Calculated properties

PBE gives Sn substituting for W (site 1 of 2) in VW2N3 (Amm2) (10% Sn) a density of states N(E) averaged over approximately E_F ± 0.4 eV of 0.481 states/eV per atom.

r2SCAN+rVV10 predicts that As on a lattice site (AsP) in phosphorus (No. 64) (1 in 24) has a density of states N(E) averaged over approximately E_F ± 0.4 eV of 0.053 states/eV per atom.

r2SCAN predicts that a substitutional Pb impurity at the Ru site (PbRu) in ordered RuCl1.5Br1.5 (No. 38) (1 in 8) (remark: doubtful) has a density of states N(E) averaged over approximately E_F ± 0.4 eV of 0.685 states/eV per atom.

r2SCAN+D3(BJ) predicts that NbMoN2 (No. 187) has a density of states N(E) averaged over approximately E_F ± 0.4 eV of 0.526 states/eV per atom.

r2SCAN predicts that Sc2PBr3 (No. 123) has a density of states N(E) averaged over approximately E_F ± 0.4 eV of 0.274 states/eV per atom.

PBE+SOC predicts that NiCu2Au (No. 10) has a density of states N(E) averaged over approximately E_F ± 0.4 eV of 0.599 states/eV per atom.

r2SCAN predicts that neutral antisite C on the Hf sublattice (CHf) in Hf2W2C3 (No. 166) (28-atom cell) has a density of states N(E) averaged over approximately E_F ± 0.4 eV of 0.333 states/eV per atom.

PBEsol predicts that Pb substituting for Pt in PtPd2 (P-3m1) (25% Pb) (remark: doubtful) has a density of states N(E) averaged over approximately E_F ± 0.4 eV of 1.175 states/eV per atom.

GFN1-xTB (tight binding) predicts that SnSi5Ge5C (No. 6) has a density of states N(E) averaged over approximately E_F ± 0.4 eV of 0.134 states/eV per atom and a mixing energy relative to SnSi5Ge6 and SnSi5C6 in the Pm structure of 78.22 meV atom⁻¹.

GFN1-xTB (tight binding) predicts that WTiMo2S8 (No. 187) has a density of states N(E) averaged over approximately E_F ± 0.4 eV of 0.198 states/eV per atom.

PBEsol gives a substitutional P impurity at the O site (PO) in rutile-type iridium dioxide (1 in 16) a density of states N(E) averaged over approximately E_F ± 0.4 eV of 0.478 states/eV per atom.

TPSS predicts that ordered Sr0.2Ca0.8 (No. 87) (remark: doubtful: the average over energy may be far from the value at the Fermi level itself, and can even change the other way) has a density of states N(E) averaged over approximately E_F ± 0.4 eV of 1.150 states/eV per atom.

PBE predicts that Fe2Co3NiO8 (No. 166) has a density of states N(E) averaged over approximately E_F ± 0.4 eV of 0.615 states/eV per atom, a spin polarization near the Fermi level of -40.93 % and a max. atomic spin moment m_s of 3.647 μB.

vdW-DF-cx gives Ga substituting for Si in WTiSi2 (P-6m2) (5.56% Ga) a density of states N(E) averaged over approximately E_F ± 0.4 eV of 0.513 states/eV per atom.

LDA predicts that Sc2AgAl (No. 225) (remark: doubtful) has a density of states N(E) averaged over approximately E_F ± 0.4 eV of 0.873 states/eV per atom.

r2SCAN predicts that Au on a lattice site (AuCu) in fcc copper (1 in 27) has a density of states N(E) averaged over approximately E_F ± 0.4 eV of 0.270 states/eV per atom.

LAK predicts that HfZr4N5 (R-3m) has a density of states N(E) averaged over approximately E_F ± 0.4 eV of 0.321 states/eV per atom.

PBE predicts that B1 lanthanum monosulfide has a density of states N(E) averaged over approximately E_F ± 0.4 eV of 0.557 states/eV per atom, a direction-averaged Drude plasma frequency of 5.676 eV and a direction-averaged resistivity scaling figure of merit (ρ_0λ) of 11.21 10⁻¹⁶ Ω m².

LDA gives CoNiAsP (No. 25) a density of states N(E) averaged over approximately E_F ± 0.4 eV of 0.570 states/eV per atom.

r2SCAN gives a neutral Mo vacancy in TaMoSe4 (Cm) (36-atom cell) a density of states N(E) averaged over approximately E_F ± 0.4 eV of 0.389 states/eV per atom.

r2SCAN+D3(BJ) predicts that neutral antisite Hf on the Ta sublattice (HfTa) in HfTaSe4 (No. 164) (24-atom cell) has a density of states N(E) averaged over approximately E_F ± 0.4 eV of 0.304 states/eV per atom.

PBEsol gives a substitutional Ta impurity at the Ti site (TaTi) in ordered Hf0.25Zr0.25Ti0.5Si2 (No. 8) (1 in 4) a density of states N(E) averaged over approximately E_F ± 0.4 eV of 0.328 states/eV per atom.

PBE predicts that a neutral Mo vacancy (VMo) (site 1 of 2) in MoSiC2 (No. 156) (32-atom cell) (remark: doubtful: the cell isn't fully relaxed) has a density of states N(E) averaged over approximately E_F ± 0.4 eV of 0.445 states/eV per atom.

r2SCAN predicts that RuRhAgAl (No. 216) has a density of states N(E) averaged over approximately E_F ± 0.4 eV of 1.031 states/eV per atom.

TPSS gives sodium iron arsenide (No. 129) (remark: doubtful) a density of states N(E) averaged over approximately E_F ± 0.4 eV of 0.611 states/eV per atom.

r2SCAN+rVV10 gives a neutral Pt vacancy (VPt) in PtPdSi (No. 119) (24-atom cell) a density of states N(E) averaged over approximately E_F ± 0.4 eV of 0.390 states/eV per atom.

r2SCAN predicts that WGeSi (No. 12) has a density of states N(E) averaged over approximately E_F ± 0.4 eV of 0.141 states/eV per atom.

PBEsol gives manganese phosphide (No. 62) a density of states N(E) averaged over approximately E_F ± 0.4 eV of 0.718 states/eV per atom, a spin polarization near the Fermi level of -15.95 % and a max. atomic spin moment m_s of 1.244 μB. In the lab, it shows an ordered moment of 1.3 μB (for Mn).

PBEsol gives a neutral Ta vacancy (VTa) (site 2 of 2) in tetratantalum hafnium pentacarbide (No. 12) (30-atom cell) a density of states N(E) averaged over approximately E_F ± 0.4 eV of 0.252 states/eV per atom.

LDA gives Re2Al (I4/mmm) a density of states N(E) averaged over approximately E_F ± 0.4 eV of 0.431 states/eV per atom.

r2SCAN predicts that As substituting for Te (site 1 of 2) in Zr2SSeTe2 (P3m1) (1 in 8) has a density of states N(E) averaged over approximately E_F ± 0.4 eV of 0.269 states/eV per atom.

LDA predicts that a substitutional Zr impurity at the Nb site (ZrNb) in D022 niobium trialuminide (1 in 9) has a density of states N(E) averaged over approximately E_F ± 0.4 eV of 0.191 states/eV per atom.